Computed values

DFT-r2SCAN run on Cu3Au-type TaIr3, +1.5% biaxial strain in the (001) plane (remark: without LO-TO splitting) finished: highest Γ-point phonon frequency = 174 cm-1
DFT (LDA) run on cubic Zn4SeO7 [F-43m] (remark: without LO-TO splitting) finished: highest Γ-point phonon frequency = 677 cm-1
PET-OMat-S (machine-learned potential) run on In8P7Sb [Cm] (remark: without LO-TO splitting) finished: highest Γ-point phonon frequency = 311 cm-1
DFT-PBE run on vacancy-ordered double perovskite Cs2SnCl6 [Fm-3m], -1% biaxial strain in the (110) plane (remark: without LO-TO splitting) finished: highest Γ-point phonon frequency = 281 cm-1; vs measured: unstrained Cs2SnCl6 (vacancy-ordered double perovskite, Fm-3m): highest zone-centre phonon 308 cm⁻¹ (powder, Raman spectroscopy)
DFT-PBEsol run on rhombohedral Tl3SbS3 [R3m], +1.5% uniaxial strain along [11-20] (remark: without LO-TO splitting) finished: highest Γ-point phonon frequency = 304 cm-1; vs measured: unstrained Tl3SbS3 (R3m): highest zone-centre phonon 326 cm⁻¹ (powder, 77 K, infrared absorption)
DFT-r2SCAN run on tetragonal NbP [I41md] (remark: without LO-TO splitting) finished: highest Γ-point phonon frequency = 389 cm-1; vs measured: highest zone-centre phonon 389.2 cm⁻¹ (non-centrosymmetric body-centred tetragonal (NbAs type), single crystal, 300 K, polarized micro-Raman)
SevenNet-l3i5 (machine-learned potential) run on B2 AuZn (remark: without LO-TO splitting) finished: highest Γ-point phonon frequency = 125 cm-1
PET-MAD-S 1.6 (machine-learned potential) run on rock-salt NbC [Fm-3m] (remark: without LO-TO splitting) finished: highest Γ-point phonon frequency = 412 cm-1; vs measured: zone-centre TO phonon 17 THz (zone-centre optical mode, TO and LO not distinguished)
PET-MAD-S 1.6 (machine-learned potential) run on trigonal Ge7Si [P3m1], +1% biaxial strain in the (0001) plane (remark: without LO-TO splitting) finished: highest Γ-point phonon frequency = 385 cm-1
PET-OMat-S (machine-learned potential) run on orthorhombic Ir3VO8 [Cmmm] (remark: without LO-TO splitting) finished: highest Γ-point phonon frequency = 723 cm-1
DFT-PBEsol run on Al5BP6 [Cm], on the lattice of Ga5BP6 (remark: without LO-TO splitting) finished: highest Γ-point phonon frequency = 630 cm-1
optB88-vdW run on zinc-blende FeN [F-43m], +0.8% uniaxial strain along [110] (remark: without LO-TO splitting) finished: highest Γ-point phonon frequency = 638 cm-1